a (11-20)-oriented A7 antimony surface (13.1 Å slab) was studied in MACE-MPA-0 (machine-learned potential), where its γ$_{surf}$ equals 0.37 J m-2.
Within DFT (r2SCAN), a neutral vacancy on the Si sublattice (site 2 of 9) in monoclinic ordered Ge$_{0.1}$Si$_{0.9}$ (space group Cm, monoclinic) (30-atom host supercell, Si-rich regime) is found to have a ΔE$_f$ of 4.13 eV.
An isolated sheet of graphite (carbon) (space group P6$_3$/mmc, hexagonal) (layer count 2) was studied in hybrid DFT (HSE06), where its work function equals 4.36 eV. In the lab, C (graphene monolayer, P63/mmc) shows a work function of 4.4 eV (monolayer, UPS).
Within PBE+D3(BJ), a vanadium dopant on a Mo site (site 3 of 4) in trigonal MoSSe (space group P3m1, trigonal) (doped with 25% vanadium) (remark: doubtful: the moment doesn't fit the electron count, so bands are partly filled on this k-mesh) is found to have a net spin magnetic moment per cell of 0.798 μB and a maximum local spin moment of 0.746 μB.
Within DFT (r2SCAN), a (101)-oriented tetragonal Ni$_2$TlS$_2$ surface (space group I4/mmm, tetragonal) (10.7 Å slab) is found to have a work function of 4.84 eV.
Within PBE+D3(BJ), an isolated sheet of orthorhombic ordered W$_{0.5}$Mo$_{0.5}$Se$_2$ (space group Pmmn, orthorhombic) (layer count 2) is found to have an average nearest-neighbor distance of 2.533 angstrom, a distance between the outermost atomic planes of 9.760 angstrom and an average interlayer distance d of 6.396 angstrom.
Within MS2, a (100)-oriented surface of monoclinic scandium oxide (Sc$_2$O$_3$) (space group C2/m, monoclinic) (11.3 Å slab) (remark: doubtful: it includes the strain energy of another functional's geometry) is found to have a γ$_{surf}$ of 1.07 J m-2.
Within PET-OMat-S (machine-learned potential), rhombohedral Bi$_3$Fe$_2$NiS$_8$ (space group R3m, rhombohedral) is found to have a volume of 22.4 Å³ per atom.
Within HSE06@PBE, rhombohedral ordered Cs$_2$Na$_{0.5}$Li$_{0.5}$GaCl$_6$ (space group R3m, rhombohedral) is found to have a computed E$_g$ of 4.59 eV.
Within r²SCAN+SOC, a Ti dopant on a Zr site (site 2 of 2) in rhombohedral Hf$_2$Zr$_2$NbN$_5$ (space group R3m, rhombohedral) (doped with 25% titanium) is found to have a density of states N(E) averaged over approximately E$_F$ ± 0.4 eV of 0.341 states/eV per atom.
A neutral vacancy on the Mo sublattice in A15 Mo$_3$Os (space group Pm-3n, cubic) (32-atom supercell) was studied in DFT-PBEsol, where its density of states N(E) averaged over approximately E$_F$ ± 0.4 eV equals 0.934 states/eV per atom.
a (111)-oriented L12 AuTi$_3$ surface (13.9 Å slab) was studied in PET-OMAD-S (machine-learned potential), where its γ$_{surf}$ equals 1.88 J m-2.
A Sb dopant on a Si site (site 2 of 6) in rhombohedral ordered Sn$_{0.25}$Si$_{0.75}$ (space group R3m, rhombohedral) (substitution level 1/24) was studied in DFT-PBEsol, where its length of lattice vector a equals 4.079 angstrom, its unit-cell edge length c equals 39.50 angstrom, its mean distance between the dopant and its 4 nearest neighbours equals 2.681 angstrom and its volumetric strain based on volume per atom equals 1.723 %.
Within PET-OMAD-S (machine-learned potential), an isolated sheet of Bi$_3$Sb$_2$AsSe$_3$Te$_6$ is found to have a formation enthalpy of -0.16 eV atom⁻¹.
orthorhombic BaGe$_5$ (space group Imma, orthorhombic) was studied in DFT-PBEsol, where its length of lattice vector a equals 4.859 angstrom, its length of lattice vector b equals 8.266 angstrom, its unit-cell edge length c equals 13.58 angstrom, its crystal density equals 6.094 g/cm^3, its average nearest-neighbor distance equals 2.716 angstrom and its minimum distance between any two atoms equals 2.570 angstrom. Measurements on it find a = 4.873, b = 8.342, c = 13.72 Å (293 K, diffraction, on the paper's own axes).
Within DFT-PBEsol, a (11-20)-oriented rhombohedral ordered AlAs$_{0.5}$Sb$_{0.5}$ surface (space group R3m, rhombohedral) (8.4 Å slab) is found to have an ionization potential of 5.09 eV.